Simulation summary

GGA-PBEsol run on monoclinic ordered In₀.₂₅Al₀.₇₅Sb (Pm, No. 6), external pressure of 0.5 GPa finished: volume = 30.2 Å³/atom
PET-OMat-S (machine-learned potential) run on Mn (I4/mmm) (remark: doubtful) finished: volume = 11.2 Å³/atom; vs measured: Mn (I-43m): volume = 12.20 Å³/atom (diffraction)
DFT-LDA run on rhombohedral InY₂ScO₆ (R3, No. 146) (remark: doubtful) finished: hole mass (harmonic mean over directions) = 2.754 m_e
GGA-PBE run on MgZrO3 (Cm) finished: volume = 12.3 Å³/atom
GGA-PBEsol run on Nb2O5 (Pbam), at 10 GPa finished: mean electron mass = 0.58 m_e; vs measured: Nb2O5 (phase not stated) at ambient pressure: electron mass = 3 m_e (density-of-states)
GFN1-xTB (tight binding) run on GeSi7 (R3m), -2.25% biaxial strain in the (0001) plane (remark: doubtful: the gap is so narrow that the bands may be inverted) finished: mean electron mass = 0.32 m_e
CHGNet 0.3.0 (machine-learned potential) run on orthorhombic SiO₂ (Imma, No. 74), +0.8% (100) biaxial strain finished: volume = 19.2 Å³/atom; vs measured: unstrained SiO2 (P3221): volume = 12.56 Å³/atom (298 K, diffraction)
DFT-LDA run on orthorhombic BN (Fmm2, No. 42), -2.4% (010) biaxial strain finished: energy relative to the unstrained cell = 37.77 meV/atom, mean in-plane stress, positive in tension = -30.34 GPa
GGA-PBE run on orthorhombic Sn₄SrBa₃O₁₂ (Pmm2, No. 25) (remark: doubtful: it includes the strain energy of another functional's geometry) finished: energy of formation = -2.16 eV/atom
r2SCAN+D3(BJ) run on trigonal ordered SnS₁.₇₅Te₀.₂₅ (P3m1, No. 156), +3% (0001) biaxial strain finished: calculated band gap = 0.00 eV
GGA-PBE run on orthorhombic MgCa₃F₈ (Cmmm, No. 65) finished: volume = 13.1 Å³/atom
rev-vdW-DF2 run on AlB2P3 (Fmm2) finished: density = 2.038 g/cm³, mean distance to the nearest neighbour = 1.923 Å, lattice constant a = 3.397 Å, lattice constant c = 18.24 Å, mean distance from the P site to its first shell of neighbours = 1.894 Å
GGA-PBE run on orthorhombic Pt₅PdGe₃ (Amm2, No. 38) finished: density of states within about 0.2 eV of the Fermi level = 0.230 states/eV per atom
WC run on hexagonal VNbTiN₃ (P6̄m2, No. 187), P6̄m2 chemical order, 0% hetero-pairs (remark: doubtful: it includes the strain energy of another functional's geometry) finished: energy relative to the P3m1 order = 8.411 meV/atom
GGA-PBEsol run on hexagonal Ag₃Ca₃As₂P (P6̄2m, No. 189) finished: volume = 20.2 Å³/atom
r2SCAN+D3(BJ) run on tetragonal MgSnO₂ (P4mm, No. 99) finished: volume = 17.3 Å³/atom
WC run on Heusler InCu₂La finished: calculated band gap = 0.00 eV
GGA-PBEsol run on cubic TaCa₃O₄ (Pm3̄m, No. 221) finished: Poisson's ratio (Hill average) = 0.255, longitudinal speed of sound in a polycrystal = 6.653 km/s, transverse speed of sound in a polycrystal = 3.814 km/s, elastic Debye temperature = 546.9 K
PET-MAD-S 1.6+D3(BJ) (machine-learned potential) run on hexagonal ordered Mo₀.₅W₀.₅S₂ (P6̄m2, No. 187) finished: lowest optical phonon at the zone centre (negative if imaginary) = 32.20 cm⁻¹
PBE+D3 run on Al2AsP (P3m1), -1.5% biaxial strain in the (10-10) plane (remark: without LO-TO splitting) finished: top optical phonon = 430 cm-1
r²SCAN run on orthorhombic WNb (Cmmm, No. 65) finished: volume = 16.8 Å³/atom
MACE-MPA-0 (machine-learned potential) run on trigonal Mn₂SbCl (P3m1, No. 156) (remark: doubtful: it relaxed to a cell whose proportions differ from the given one's by over 8%) finished: lowest optical phonon at the zone centre (negative if imaginary) = 43.49 cm⁻¹
PBE+D3(BJ) run on tetragonal TiBi₂BeO₆ (P4mm, No. 99) finished: density = 7.868 g/cm³, mean distance to the nearest neighbour = 1.892 Å, lattice constant a = 5.151 Å, lattice constant c = 4.542 Å, mean distance from the Be site to its 5 nearest neighbours = 1.827 Å
MACE-MPA-0 (machine-learned potential) run on orthorhombic Ir₂Mn₅Mo (Amm2, No. 38) finished: volume = 12.7 Å³/atom